Simulation summary

## C₇H₃ClN₂O₂ [P1̄], under an applied pressure of 3 GPa
r²SCAN+D3(BJ) results
length of lattice vector a: 6.811 angstrom
b-axis lattice constant: 6.869 angstrom
lattice constant c: 7.482 angstrom
density: 1.934 g/cm^3
mean nearest-neighbour distance: 1.220 angstrom
shortest center-to-vertex distance in the H coordination polyhedron: 1.077 angstrom
experiment: C7H3ClN2O2 (P-1): a = 7.226, b = 7.761, c = 7.797 Å (single crystal, 294 K, single-crystal X-ray diffraction, on the paper's own axes)

## La4ZrN5 [I4/m]
PET-OMAD-S (machine-learned potential) results
atomic volume: 16.7 Å³/atom